DFT results

Q: What does RPBE give for the neutral boron interstitial in FeB-type HfSi (in the silicon-rich limit, using a cell of 32 atoms) (remark: doubtful: it includes the strain energy of another functional's geometry)?
A: The formation energy is 1.82 eV.

Q: What does Stillinger-Weber (force field) give for the zinc telluride ZnTe in P6_3mc?
A: The volume is 28.4 Å³ per atom.
In experiments on ZnTe (F-43m), the volume is 28.08 Å³/atom (diffraction).

Task: estimate the PBE result for an aluminum-on-silicon substitution (site 4 of 4) in SiSn in P1 (1 out of 16).
Answer: density of states within about 0.4 eV of the Fermi level 0.123 states/eV per atom

Task: estimate the rev-vdW-DF2 result for Si6GeC2Sn3 in Cm (remark: doubtful: the cell and its end members may not have kept one structure).
Answer: energy of mixing from Si2GeSn and Si2CSn in the Cm structure 101.7 meV/atom

Task: estimate the MACE-MPA-0 (machine-learned potential) result for a neutral P interstitial in NaSnP in P63mc (24-atom cell, from the pure elements).
Answer: formation energy 1.13 eV

Q: What does PBE+D3(BJ) give for WNbS2Se2 in Cm?
A: The lattice constant a is 12.20 Å, the lattice constant b is 3.293 Å, the lattice constant c is 5.718 Å, the density is 7.301 g/cm³, the mean distance to the nearest neighbour is 2.460 Å and the β of the conventional cell is 99.09 °.

Task: estimate the PBE result for the (11-20) surface plane of trigonal NbLiO3 (film thickness 7.8 Å).
Answer: theoretical band gap 3.05 eV
In experiments on bulk NbLiO3 (trigonal, R3c), the band gap is 4.0 eV.

Task: estimate the PBEsol result for a hafnium-on-calcium substitution in cubic Laves phase Ni2Ca (1 out of 8).
Answer: substitution energy -0.77 eV

Q: What does TPSS give for an antimony-on-germanium substitution in zinc-blende SiGe in F-43m (1 out of 16) (remark: doubtful: it includes the strain energy of another functional's geometry)?
A: The substitution energy is 1.14 eV.

Task: estimate the PBEsol result for the (010) surface of TiTaAl4 in Amm2 (5.9 Å film) (remark: doubtful: it includes the strain energy of another functional's geometry).
Answer: surface energy 1.98 J/m²

Task: estimate the r²SCAN+D3(BJ)-ATM result for neutral interstitial magnesium in magnesium sulfide MgS in P6_3mc (simulation box of 64 atoms).
Answer: net spin moment of the cell 0.000 μB and largest spin moment on one atom 0.000 μB

Task: estimate the MACE-MPA-0 (machine-learned potential) result for the Co-Ag-Pd compound Co4AgPd3 in R-3m.
Answer: formation energy 0.21 eV per atom

Q: What does LDA give for the Pd-Co-Ag-In compound PdCo6AgIn4 in Pmm2?
A: The magnetic moment is 0.58 μB per atom.

Q: What does PET-OMAD-S (machine-learned potential) give for the (11-20) surface of Ca2NH in P-3m1 (10.4 Å film)?
A: The surface energy is 0.96 J/m².

Q: What does r2SCAN give for a boron-on-carbon substitution (site 6 of 6) in MoSi5C6 in Cm (1 out of 18)?
A: The lattice constant a is 10.46 Å, the lattice constant b is 3.077 Å, the lattice constant c is 8.973 Å, the mean distance from the doped site to its 4 nearest neighbours is 2.057 Å and the change in volume per atom is 0.726 %.

Q: What does HSE06@PBE give for the (100) surface plane of gallium aluminum arsenide GaAl4As5 in Imm2 (film thickness 8.0 Å)?
A: The electron affinity is 3.91 eV.